First-principles data

At the hybrid DFT (HSE06) level, β-silicon nitride (-0.75% uniaxial strain parallel to [11-20]) shows a theoretical band gap of 5.75 eV. When unstrained Si3N4 (amorphous) is measured, the band gap is 5.0 eV (approximate value). According to HISS, HfTa3Nb4 in P4/mmm has a theoretical band gap of 0.00 eV. At the HSE06@PBE level, NaNCO in R3m (at p = 10 GPa) shows a theoretical band gap of 6.19 eV. At the hybrid DFT (HSE06) level, CsZnTlF4 in I4mm shows a theoretical band gap of 5.46 eV. According to N12, WSTe in R3m has a theoretical band gap of 0.68 eV. At the DFT (LDA) level, PdPtS4 in P2/m shows a theoretical band gap of 0.00 eV. At the DFT-PBEsol level, BaSrMg2Ge2 in P4mm shows a theoretical band gap of 0.00 eV. At the PBEsol+SOC level, Co4GeSi in P4/mmm (lattice parameters set to Pt4GeSi values) shows a theoretical band gap of 0.00 eV. According to PBEsol0, PbF2 in Fm-3m has a theoretical band gap of 6.33 eV. Experiment gives it a band gap of 5.0 eV (CaF2 type, approximate). According to HSE12s, Co2HfGe2 in I4/mmm has a theoretical band gap of 0.00 eV. At the hybrid DFT (HSE06) level, Na2CuBi in Cmcm shows a theoretical band gap of 0.96 eV. According to hybrid DFT (HSE06), ScPt6In in P4/mmm has a theoretical band gap of 0.00 eV. At the hybrid DFT (HSE06) level, Ba2IrO4 in I4/mmm (-1.5% [110] uniaxial strain, lateral dimensions fixed) shows a theoretical band gap of 0.00 eV. As measured, Ba2IrO4 (I4/mmm) has a band gap of 0.11 eV (film, 295 K, optical absorption edge). According to hybrid DFT (HSE06), Ta2WSiC4 in P3m1 (-1.6% biaxial strain in the (0001) plane) has a theoretical band gap of 0.00 eV. According to HISS, CaFeOS in P21 (+1.2% biaxial strain parallel to (100)) has a theoretical band gap of 4.01 eV. Measurements on unstrained CaFeOS (polar hexagonal layered, CaZnOS type, P63mc) find a band gap of 1.43 eV (powder, diffuse reflectance UV-visible spectroscopy). At the hybrid DFT (HSE06) level, PtCu5 in P-62m shows a theoretical band gap of 0.00 eV. At the DD-RSH-CAM level, GeSi7C8 in P-4m2 (on the lattice of SnSi7C8) shows a theoretical band gap of 2.45 eV. According to hybrid DFT (HSE06), YLF in P4/mmm has a theoretical band gap of 9.21 eV. As measured, LiYF4 (scheelite, I41/a) has a band gap of 10.3 eV (single crystal). At the hybrid DFT (HSE06) level, Mg3PtPd2 in P4/mmm shows a theoretical band gap of 0.00 eV. According to hybrid DFT (HSE06), MnRh2Sn in I4/mmm has a theoretical band gap of 0.00 eV. According to r2SCAN+SOC, Si2CGe in P-4m2 (-1.5% uniaxial strain along [100], other dimensions held) has a theoretical band gap of 0.00 eV. According to HSE03, HgSn in Pm-3m has a theoretical band gap of 0.00 eV. Experimentally, HgSn (phase not stated) has a band gap of 0 eV (a metal, no gap). At the PBEsol+D3(BJ) level, CsNaMg2As2 in P4mm shows a theoretical band gap of 0.71 eV. According to hybrid DFT (HSE06), ZrMoN in P4/nmm (-0.5% uniaxial strain parallel to [110]) has a theoretical band gap of 0.00 eV. At the DFT (r2SCAN) level, SnGe3 in R-3m (+2% uniaxial strain parallel to [11-20]) shows a theoretical band gap of 0.00 eV. According to DFT-PBEsol, Ti3NbRu4 in P4/mmm has a theoretical band gap of 0.00 eV. According to hybrid DFT (HSE06), Ge3SeTe2 in P3m1 (+2.4% biaxial strain parallel to (0001)) has a theoretical band gap of 0.95 eV. At the HISS level, TiMnRhGe in F-43m (+1.6% biaxial strain parallel to (001)) shows a theoretical band gap of 1.09 eV. According to GW (G0W0 from PBE), Zn6S5Te in Cm has a theoretical band gap of 1.95 eV. At the DFT (r2SCAN) level, Sr6As3P in Cm (remark: doubtful: it relaxed to a cell whose proportions differ from the given one's by over 8%) shows a theoretical band gap of 1.43 eV. According to DFT (LDA), Ti2SiGe3 in Cm has a theoretical band gap of 0.00 eV. According to DFT (LDA), TiRhIrIn in F-43m has a theoretical band gap of 0.00 eV.